DFT results

FePd4 (I4/m), uud state
functional: AM05
maximum spin magnetic moment on a single atom: 3.204 μ_B
total energy with respect to the ferromagnetically initialised state: 56.35 meV per Fe atom

Rb2LiCrI6 (P-3m1), -2.25% biaxial strain in the (0001) plane, other dimensions held
functional: HSE06 hybrid DFT
maximum spin magnetic moment on a single atom: 3.152 μ_B

NpCl3 (P63/m), +1% uniaxial strain along [0001]
functional: AM05+U
maximum spin magnetic moment on a single atom: 4.043 μ_B
strain energy: 0.344 meV per atom
uniaxial stress (tension positive): 0.454 GPa

EuIr4Rh4Co4 (I4/mmm)
functional: PBE+U
maximum spin magnetic moment on a single atom: 6.620 μ_B

LiMnAu2 (Fm-3m), moments at tetrahedral angles
functional: DFT (PBEsol)
maximum spin magnetic moment on a single atom: 3.837 μ_B
N(E) within ~0.4 eV of EF: 0.473 states/eV per atom

Cu2CoGaSe4 (Fmm2), uud state
functional: HSE06 hybrid DFT
maximum spin magnetic moment on a single atom: 2.441 μ_B

Ag2CoSiTe4 (I-42m), biaxially strained by +2.4% in the (001) plane, cell otherwise fixed
functional: mBEEF
maximum spin magnetic moment on a single atom: 2.347 μ_B

CsKMoOF5 (Imm2)
functional: HSEsol
maximum spin magnetic moment on a single atom: 0.899 μ_B

FeNbF6 (Fm-3m)
functional: r2SCAN meta-GGA
maximum spin magnetic moment on a single atom: 3.696 μ_B

CsScMnI6 (P312), under biaxial strain of +3% in the (0001) plane
functional: r2SCAN meta-GGA
maximum spin magnetic moment on a single atom: 4.578 μ_B

Rb2NaMnH6 (P-3m1)
functional: r2SCAN meta-GGA
maximum spin magnetic moment on a single atom: 1.637 μ_B

Co2PdSiO4 (Fmm2), +3% biaxial strain in the (001) plane
functional: DFT (PBEsol)
maximum spin magnetic moment on a single atom: 2.269 μ_B
strain energy: 7.064 meV per atom
half-trace of the in-plane stress tensor (compression negative): 3.285 GPa

AgHoO2 (R-3m), at the lattice parameters of NaHoO2
functional: HSE06 hybrid DFT
maximum spin magnetic moment on a single atom: 3.949 μ_B

VMo2Se2Te4 (P3m1)
functional: rVV10
maximum spin magnetic moment on a single atom: 1.060 μ_B

Sr2NiO2Cl2 (I4/mmm), AFM, alternating (101) planes
functional: HSE06 hybrid DFT
maximum spin magnetic moment on a single atom: 0.037 μ_B

spinel nickel germanate
functional: r2SCANh
maximum spin magnetic moment on a single atom: 1.705 μ_B
expt.: ordered moment = 2.2 μB (cubic, for Ni, 4.2 K)

Hf2TiRuO8 (C2/m)
functional: r2SCAN meta-GGA
maximum spin magnetic moment on a single atom: 1.541 μ_B

CaSc2FeO6 (R-3)
functional: HSE06 hybrid DFT
maximum spin magnetic moment on a single atom: 2.036 μ_B

Cr2OSBr2 (Pmmn), at 0.5 GPa
functional: DFT-LDA
maximum spin magnetic moment on a single atom: 3.262 μ_B

MnS (P63/mmc)
functional: r2SCAN meta-GGA
remark: not the ground state
maximum spin magnetic moment on a single atom: 4.454 μ_B
expt.: MnS (Fm-3m): ordered moment = 4.54 μB (powder, for Mn, 4.2 K, neutron diffraction)

SrFeAlSe4 (P4/nbm), pressure: 3 GPa
functional: rSCAN
maximum spin magnetic moment on a single atom: 3.720 μ_B

perovskite ferrous titanate (Pnma)
functional: PBEsol+U
remark: not the ground state
maximum spin magnetic moment on a single atom: 3.670 μ_B
expt.: FeTiO3 (R-3): ordered moment = 4 μB (for Fe, approximate, neutron diffraction)

Cr3NbZr2N6 (P3m1)
functional: HSE06 hybrid DFT
maximum spin magnetic moment on a single atom: 2.723 μ_B

Gd2Sn2O7 (Fd-3m), +1.8% shear strain between [110] and [001]
functional: DFT (PBEsol)
maximum spin magnetic moment on a single atom: 6.783 μ_B
strain energy: 1.198 meV per atom
shearing stress: 1.626 GPa
expt.: unstrained Gd2Sn2O7 (pyrochlore, Fd-3m): ordered moment = 6 μB (for Gd, 0.1 K, powder neutron diffraction)